Calculated properties

DFT-LDA gives BaSrW2O8 (I-4) (+1.5% biaxial strain in the (001) plane) a volume of 15.1 Å³/atom. DFT-LDA gives Mg6S2SeTe3 (Cm) a volume of 27.3 Å³/atom. r2SCAN+rVV10 predicts that cadmium antimonide (Pbca) (-3% biaxial strain in the (010) plane) has a volume of 28.0 Å³/atom. Experiment gives unstrained CdSb (Pbca) a volume of 28.46 Å³/atom (diffraction). MACE-MPA-0 (machine-learned potential) predicts that NaLiNb2O6 (R3) (-1.6% uniaxial strain along [0001]) has a volume of 11.9 Å³/atom. DFT (PBEsol) predicts that Al2NP (P3m1) has a volume of 14.9 Å³/atom. PET-OMAD-S (machine-learned potential) gives GeSi2N4 (Pm) a volume of 11.1 Å³/atom. SevenNet-l3i5 (machine-learned potential) predicts that NbMoCN (P3m1) (P3m1 order with 25% unlike pairs) has a volume of 10.8 Å³/atom. DFT (PBE) gives NaSr2CBr (P4mm) (-0.75% uniaxial strain along [100]) a volume of 30.7 Å³/atom. DFT-LDA predicts that HfTa3Si4 (Pm) has a volume of 15.1 Å³/atom. DFT (PBE) gives Si6GeSn5 (P3m1) (-2% biaxial strain in the (0001) plane) a volume of 26.0 Å³/atom. PET-OMAD-S (machine-learned potential) gives WMoO6 (Imma) (at 3 GPa) a volume of 13.7 Å³/atom. DFT-LDA gives half-Heusler LiMgBi a volume of 24.7 Å³/atom. PET-OMAD-S (machine-learned potential) gives InNbC2 (P63mc) a volume of 15.1 Å³/atom. r2SCAN meta-GGA gives Sn2CGe (P-4m2) a volume of 21.9 Å³/atom. GFN1-xTB (tight binding) gives Ge11Si (Cm) (+1% biaxial strain in the (010) plane) a volume of 24.5 Å³/atom. MACE-MPA-0 (machine-learned potential) predicts that Ni5CuAl6 (Cmmm) has a volume of 12.1 Å³/atom. PET-OMat-S (machine-learned potential) gives IrPt (R-3m) a volume of 15.0 Å³/atom. EAM (force field) predicts that B2 CuZr (-0.8% uniaxial strain along [110]) has a volume of 16.7 Å³/atom. SevenNet-0 (machine-learned potential) gives MgCd2S2Se (P3m1) a volume of 26.4 Å³/atom. PET-MAD-S 1.6+D3(BJ) (machine-learned potential) predicts that YScSi2O7 (C2) has a volume of 12.1 Å³/atom. DFT (PBE) predicts that WNiSi (Amm2) has a volume of 12.5 Å³/atom. r2SCAN meta-GGA predicts that Al4ZrC4 (P-3m1) (-2% uniaxial strain along [1-100]) has a volume of 11.7 Å³/atom. DFT (PBE) predicts that SrCo2As2 (I4/mmm) has a volume of 18.3 Å³/atom. DFT-LDA predicts that KNa2Cl3 (Immm) (+1% uniaxial strain along [100]) has a volume of 23.2 Å³/atom. PBEsol+U gives AlGaZnO4 (R3m) a volume of 10.4 Å³/atom. DFT (PBE) predicts that Co4InGe (P-6m2) has a volume of 12.9 Å³/atom. SevenNet-l3i5 (machine-learned potential) predicts that Ba10InAl10Bi (Pmm2) (+2.4% biaxial strain in the (001) plane) has a volume of 33.9 Å³/atom. DFT (PBE) predicts that aluminum tantalate (Cmc21) (-1.5% uniaxial strain along [001]) has a volume of 12.1 Å³/atom. In experiments on unstrained AlTaO4 (C2/m), the volume is 11.73 Å³/atom (diffraction). DFT-LDA predicts that IrCoNiSi6 (Imm2) has a volume of 13.4 Å³/atom. MACE-MPA-0 (machine-learned potential) predicts that CoAgSi2 (Pmn21) has a volume of 14.1 Å³/atom. SevenNet-l3i5+D3(BJ) (machine-learned potential) predicts that Li2TaNbO6 (C2) (-0.5% uniaxial strain along [010]) has a volume of 11.9 Å³/atom. PET-OMat-S (machine-learned potential) gives Ni3Sn3Sb (Cm) (+1.5% biaxial strain in the (100) plane) a volume of 18.6 Å³/atom.